First-principles data

- KBaBP2O8 in Cc: r²SCAN rigidity modulus 29 GPa, elastic modulus (E) 77 GPa
- ScReAl in Imma: r²SCAN rigidity modulus 78 GPa, elastic modulus (E) 201 GPa
- Bi2Te in P-3m1: r2SCAN+D4 rigidity modulus 18 GPa, elastic modulus (E) 45 GPa
- AgCdGaTe3 in Cc: r²SCAN rigidity modulus 16 GPa, elastic modulus (E) 43 GPa
- zinc oxalate in P21/c: r²SCAN rigidity modulus 35 GPa, elastic modulus (E) 87 GPa
- CaBi4S7 in C2/m: r2SCAN+rVV10 rigidity modulus 24 GPa, elastic modulus (E) 60 GPa
- monoclinic thorium dicarbide: r²SCAN rigidity modulus 53 GPa, elastic modulus (E) 138 GPa
- CaAg2SnS4 in P-42m: r²SCAN rigidity modulus 11 GPa, elastic modulus (E) 30 GPa
- CaRh6Sn4 in P-6m2: r2SCAN+rVV10 rigidity modulus 50 GPa, elastic modulus (E) 135 GPa
- Mg2CdO3 in Immm: r²SCAN rigidity modulus 88 GPa, elastic modulus (E) 221 GPa
- BiSb3S6 in Pmn21: r2SCAN+rVV10 rigidity modulus 18 GPa, elastic modulus (E) 45 GPa
- RbRhBi3 in P21/m: r2SCAN+rVV10 rigidity modulus 11 GPa, elastic modulus (E) 29 GPa
- PuNiIn5 in P4/mmm: r²SCAN rigidity modulus 40 GPa, elastic modulus (E) 101 GPa
- La2ZnSb4 in P-4m2: r²SCAN rigidity modulus 31 GPa, elastic modulus (E) 78 GPa
- ZrTa2C2 in R-3m: r²SCAN rigidity modulus 166 GPa, elastic modulus (E) 408 GPa
- Rh2VSn in I4/mmm: r²SCAN rigidity modulus 82 GPa, elastic modulus (E) 215 GPa
- LaIrSn in P-62m: r²SCAN rigidity modulus 40 GPa
- Ba4Zr3S10 in I4/mmm: r2SCAN+rVV10 rigidity modulus 36 GPa, elastic modulus (E) 93 GPa
- calcium stannate in Pnma: r²SCAN rigidity modulus 89 GPa, elastic modulus (E) 227 GPa; vs measured: shear modulus 89.3 GPa (powder, ultrasonic interferometry)
- monoclinic Sr2ScSbO6: r²SCAN rigidity modulus 88 GPa, elastic modulus (E) 224 GPa
- FeSi-type TcSi: r²SCAN rigidity modulus 107 GPa, elastic modulus (E) 280 GPa
- Li2Pt3Ge in P4332: r²SCAN rigidity modulus 52 GPa, elastic modulus (E) 137 GPa
- ScInSe2 in R-3m: r²SCAN rigidity modulus 27 GPa, elastic modulus (E) 67 GPa
- TaSe4 in P4/mcc: r2SCAN+rVV10 rigidity modulus 41 GPa, elastic modulus (E) 100 GPa
- westerveldite (iron arsenide): r²SCAN rigidity modulus 87 GPa, elastic modulus (E) 200 GPa
- GaS2 in P-1: r2SCAN+rVV10 rigidity modulus 16 GPa, elastic modulus (E) 39 GPa
- GdCu6O8Cl in Fm-3m: r2SCAN+U rigidity modulus 53 GPa, elastic modulus (E) 143 GPa
- Y3CoO6 in Cmc21: r2SCAN+U rigidity modulus 59 GPa, elastic modulus (E) 156 GPa
- La4Bi2O in I4/mmm: r²SCAN rigidity modulus 29 GPa, elastic modulus (E) 76 GPa
- ScNi4P3 in P4/mmm: r²SCAN rigidity modulus 75 GPa, elastic modulus (E) 198 GPa
- DyPaO4 in P4/mmm: r²SCAN rigidity modulus 94 GPa, elastic modulus (E) 246 GPa
- HgTe in F-43m: r²SCAN rigidity modulus 14 GPa, elastic modulus (E) 37 GPa; vs measured: shear modulus 14.6 GPa (290 K, Hill average from single-crystal stiffnesses), Young's modulus 39.4 GPa (290 K, Hill average from single-crystal stiffnesses)